DFT results

formula, symmetry, method, result, experiment
(110)-oriented ordered TaAlGe0.5Si0.5 surface, Amm2, r²SCAN, surface energy 1.57 J/m², -
CoNi2Ga3Ge, R-3m, r²SCAN, formation energy -0.25 eV per atom, -
Cu2GaBTe4, I-4, r²SCAN+rVV10, shear modulus 35 GPa; Young's modulus 89 GPa, -
Zr2Co, I4/mcm, r²SCAN, formation energy -0.17 eV per atom, "formation enthalpy -79.19 kJ/mol, or -0.2736 eV/atom (298 K, direct synthesis calorimetry)"